{"compound": "Mo3TeS8", "space_group": "R-3m", "method": "HISS", "largest on-site spin moment [μB]": 1.210}
{"compound": "CoO", "space_group": "R3m", "experimental value": "CoO (Fm-3m): ordered moment 3.864 μB (for Co, 100 K, neutron powder diffraction)", "method": "r2SCAN meta-GGA", "largest on-site spin moment [μB]": 2.376}
{"compound": "Mn7S3Te4", "space_group": "Imm2", "system": "in the Zn7S3Te4 lattice", "method": "HISS", "largest on-site spin moment [μB]": 4.623}
{"compound": "NaRuF6", "space_group": "R-3", "system": "under biaxial strain of +0.5% in the (0001) plane", "method": "r2SCAN meta-GGA", "largest on-site spin moment [μB]": 1.841, "energy difference ΔE with respect to the unstrained lattice [meV/atom]": 0.022, "average in-plane stress (σ_xx + σ_yy)/2 (tensile > 0) [GPa]": 0.050}